Simulation summary

Task: estimate the LDA result for hexagonal lanthanum oxysulfide (ε_[1$\bar{1}$00] = -1%, uniaxial).
Answer: V/N 18.9 Å3/atom
In experiments on unstrained La2O2S (P-3m1), the volume is 19.70 Å³/atom (diffraction).

Task: estimate the PBEsol result for WNi4 (space group I4/m).
Answer: V/N 11.3 Å3/atom
Experimentally, it has a volume of 11.67 Å³/atom (diffraction).

Q: What does OFR2 give for GeTiO$_{3}$ (space group P4mm, tetragonal) (at 16 GPa)?
A: The V/N is 10.8 Å3/atom.

Q: What does LAK give for Ni2CuSn (space group Fm-3m) (+1.5% uniaxial strain along [001])?
A: The V/N is 13.7 Å3/atom.
When unstrained Ni2CuSn (Fm-3m) is measured, the volume is 13.05 Å³/atom (diffraction).